First-principles data

crystal  symmetry  case  functional  result  measured
hexagonal magnesium diboride  -  -1.6% biaxial strain in the (11-20) plane  PBE  volume 9 Å³ per atom  unstrained MgB2 (P6/mmm): volume = 9.68 Å³/atom (diffraction)
famatinite-type Ga3InP4  I-42m, no. 121  -  HSE06@PBE  calculated band gap 2.1 eV  -
cubic Laves phase Mo2Zr  -  +1.2% biaxial strain in the (001) plane  PBE  volume 19 Å³ per atom  unstrained Mo2Zr (Fd-3m): volume = 17.92 Å³/atom (diffraction)
hexagonal CuPt  P-6m2, no. 187  -  r2SCAN  formation energy -0.2 eV per atom  -
C14 SrMg2  P63/mmc  -  PBEsol  elastic constant C33 56.29 GPa; elastic constant C44 16.76 GPa; Poisson's ratio (Hill average) 0.235; longitudinal speed of sound in a polycrystal 4.519 km/s; transverse speed of sound in a polycrystal 2.659 km/s; elastic Debye temperature 281.0 K  -
rutile osmium dioxide  -  -  PBEsol  resistivity times mean free path, ρλ (along c) 16.01 10⁻¹⁶ Ω m²  -
tetragonal AlHfN3Zr  I4mm, no. 107  -  r2SCAN  density of states within about 0.2 eV of the Fermi level 0.184 states/eV per atom; Drude plasma energy (mean over directions) 5.359 eV; Drude plasma energy (in the basal plane) 6.455 eV; Drude plasma energy (along c) 1.675 eV; resistivity times mean free path, ρλ (mean over directions) 14.28 10⁻¹⁶ Ω m²; resistivity times mean free path, ρλ (in the basal plane) 10.03 10⁻¹⁶ Ω m²  -
cubic MoNiTiW  F-43m, no. 216  -  MACE-MPA-0 (machine-learned potential)  longitudinal speed of sound in a polycrystal 5.220 km/s; transverse speed of sound in a polycrystal 2.396 km/s; elastic Debye temperature 328.7 K  -